compound; space group; system; theory; remark; result; measured
SrNiSi2; R-3m; (10-10)-oriented surface, 4.5 Å film; TM; doubtful; density of states within about 0.2 eV of the Fermi level 0.542 states/eV per atom; -
Hf3Si2; P4/mbm; As on the Si site, 1 in 12; DFT (r2SCAN); -; "lattice constant a 7.004 Å; lattice constant c 3.666 Å; mean distance from the doped site to its 9 nearest neighbours 2.761 Å; change in volume per atom 0.258 %"; -
PdNiTe; Pnma; (010) surface, 9.4 Å film; DFT (r2SCAN); -; calculated band gap 0.00 eV; -
Au2InSn; -; (100) slab, about 8 Å thick ({11-20} on the underlying hexagonal axes), with Sb for the outermost In; DFT (PBEsol); -; density of states within about 0.2 eV of the Fermi level 0.432 states/eV per atom; -
NiAgCu5; I4mm; (100) surface, 3.9 Å film; SevenNet-0 (machine-learned potential); -; surface energy 1.49 J/m2; -
ordered Ba0.5Sr0.5IrO3; P3m1; -; DFT (PBEsol); doubtful: two programs disagree under PBEsol; extinction coefficient at 193 nm 1.276; -
6H-SiC; -; Mo on the Si site (site 1 of 3), 4.17% Mo; DFT (r2SCAN); doubtful; largest spin moment on one atom 1.091 μB; -
inverse trirutile WV2O6; -; Au on the W site, 1 in 4; DFT (r2SCAN); -; "lattice constant a 4.622 Å; lattice constant c 8.948 Å; mean distance from the doped site to its 6 nearest neighbours 2.226 Å; change in volume per atom 0.956 %"; -
ordered Hf0.5Zr1.5N; Amm2; (010)-oriented surface, 3.8 Å film; HSEsol; -; work function 3.57 eV; -
ordered Sn0.5Ge0.5; Cm; neutral missing Sn atom (next to 3 Ge and 1 Sn), 36-atom cell; DFT (PBEsol); doubtful: a label or description may not fit the structure that was computed; density of states within about 0.4 eV of the Fermi level 0.243 states/eV per atom; -
Cd4SiGe3P4As4; P1; -; vdW-DF3-opt2; doubtful: it includes the strain energy of another functional's geometry; energy of mixing from CdSiPAs and CdGePAs in the Cc structure 0.834 meV/atom; -
TiSi2NbC4; P3m1; neutral missing C atom (next to 1 Si and 3 Ti), 32-atom cell, from the pure elements; PET-MAD-S 1.6 (machine-learned potential); -; formation energy 1.60 eV; -
wurtzite MnSe; -; (10-10)-oriented surface, 3.6 Å film; DFT (r2SCAN); not the ground state; magnetic moment 2.50 μB/atom; -
PtAg3; Pm-3m; -; DFT (r2SCAN); -; "lattice constant a 4.051 Å; density 12.95 g/cm³; mean distance to the nearest neighbour 2.865 Å; shortest distance between two atoms 2.865 Å"; -
LiAuP2; C2/m; (010) surface, 4.8 Å film; HSEsol; -; electron affinity 3.16 eV; -
PdZrSb2; -; (100) slab, about 8 Å thick (on the ordered crystal's own axes), with As for the outermost Sb; DFT (LDA); doubtful; density of states within about 0.2 eV of the Fermi level 0.714 states/eV per atom; -
KCaSbI6; P312; -; DFT (r2SCAN); -; formation energy -1.32 eV/atom; -
TiPdNiGa; F-43m; neutral missing Pd atom, 32-atom cell; mBEEF; -; density of states within about 0.4 eV of the Fermi level 0.729 states/eV per atom; -
LuPd2Si2; I4/mmm; neutral missing Pd atom, 25-atom cell; hybrid DFT (HSE06); -; density of states within about 0.4 eV of the Fermi level 0.371 states/eV per atom; -
wolframite-type GaTaO4; P2/c; (010) surface, 16.7 Å film; DFT (PBEsol); -; ionization potential 7.60 eV; -
BiNbO4; P-1; Au on the Nb site (site 1 of 2), 1 in 4; hybrid DFT (HSE06); doubtful; calculated widest gap near the Fermi level 1.988 eV; undoped BiNbO4 (P-1): band gap = 3.36 eV (powder, diffuse reflectance)
CaTl2HgF6; P1; neutral missing Tl atom (6-fold site), 30-atom cell; hybrid DFT (HSE06); -; "calculated widest gap near the Fermi level 2.196 eV; calculated gap between filled and empty levels 1.353 eV; net spin moment of the cell 1 μB; largest spin moment on one atom 0.382 μB"; -
CoPt5; P-62m; (10-10)-oriented surface, 4.1 Å film; DFT (PBEsol); -; "density of states within about 0.2 eV of the Fermi level 1.708 states/eV per atom; spin polarisation near the Fermi level -29.79 %; largest spin moment on one atom 2.076 μB"; -
Ti2Mo2Rh; I4/mmm; -; DFT (r2SCAN); -; formation energy -0.51 eV/atom; -